First-principles data

We ran SevenNet-l3i5 (machine-learned potential) on VNbCN in P3m1, no. 156 and found that its Hill-averaged shear modulus G_H is 102.1 GPa, its VRH-averaged elastic modulus E is 277.2 GPa, its elastic stiffness c11 is 454.0 GPa, its elastic stiffness c12 is 255.6 GPa, its elastic stiffness c13 is 238.5 GPa and its elastic stiffness c33 is 542.8 GPa.
We ran r2SCAN meta-GGA on Ti2AlC MAX phase in P63/mmc and found that its ab-plane electron-phonon resistivity at room temperature is 8.400 μΩ cm, its c-axis electron-phonon resistivity at room temperature is 32.26 μΩ cm, its e-ph coupling constant is 0.162 and its average distance an electron travels between collisions at room temperature is 15.66 nm. When it is measured, the resistivity is 22.6 μΩ cm (298 K, electrical conductivity) and the resistivity is 36 μΩ cm (211 MAX phase, 300 K).
We ran PBE+D3(BJ) on Zn2STe in R3m (+2.25% biaxial strain in the (0001) plane) and found that its strain energy E_s is 7.642 meV per atom and its half-trace of the in-plane stress tensor (compression negative) is 2.455 GPa.
We ran PET-MAD-S 1.6 (machine-learned potential) on layered hexagonal ScN and found that its mean atomic volume is 13.3 Å³/atom. In experiments on ScN (Fm-3m), the volume is 10.94 Å³/atom (diffraction).
We ran SevenNet-0 (machine-learned potential) on rhombohedral YOF (at 2.5 GPa) (remark: without LO-TO splitting) and found that its ω_max(Γ) is 459 cm⁻¹.
We ran GGA-PBE on hexagonal WC in P-6m2 (-2.4% uniaxial strain along [0001]) and found that its D(E) averaged from about 0.2 eV below to about 0.2 eV above E_F is 0.161 states/eV per atom, its average v_F is 5.345 10⁵ m/s, its ħω_p (directional average) is 3.474 eV, its basal-plane Drude plasma energy ħω_p is 3.728 eV, its bare c-axis plasma frequency ω_p,c is 2.897 eV and its ⟨ρλ⟩ (orientational average) is 22.87 10⁻¹⁶ Ω m².
When KTiS2 in P-3m1 is calculated with RPBE, the mean atomic volume is 21.8 Å³/atom.
When antiperovskite Na3OCl ((001) plane strained biaxially by +1%) is calculated with optB86b-vdW, the mean atomic volume is 18.4 Å³/atom. When unstrained Na3OCl (Pm-3m) is measured, the volume is 18.18 Å³/atom (diffraction).
We ran GGA-PBEsol on CuAu-ordered GaInSb2 (remark: without LO-TO splitting) and found that its ω_max(Γ) is 200 cm⁻¹.
When rock-salt BaTe (at 1 GPa) is calculated with GW (G0W0@PBE), the calculated energy band gap is 2.39 eV.
We ran DFT-LDA on beryllium zinc selenide (Be3ZnSe4) in P-43m, no. 215 and found that its mean atomic volume is 17.8 Å³/atom.
When ZrTiHf2N4 in I-4m2 is calculated with revPBE, the D(E) averaged from about 0.2 eV below to about 0.2 eV above E_F is 0.351 states/eV per atom.
When lanthanum bromide (LaBr3) in P63/m, no. 176 (constrained to the LaCl3 lattice) is calculated with GGA-PBE, the K_0 is 58 GPa.
When wurtzite InN in P63mc, no. 186 (at 15 GPa) is calculated with HSE06+D3(BJ), the calculated energy band gap is 1.11 eV. In the lab, InN (P63mc) at ambient pressure shows a band gap of 0.67 eV (direct).
We ran GGA-PBEsol on rock-salt SrTe in Fm-3m, no. 225 (at 4 GPa) and found that its average κ_L at room temperature is 15.76 W/mK and its Tr(κ_L)/3 at room temperature with zero isotopic mass variance is 16.25 W/mK.
We ran MS2 on B2 TiRu in Pm-3m and found that its D(E) averaged from about 0.2 eV below to about 0.2 eV above E_F is 0.226 states/eV per atom and its average v_F is 7.360 10⁵ m/s.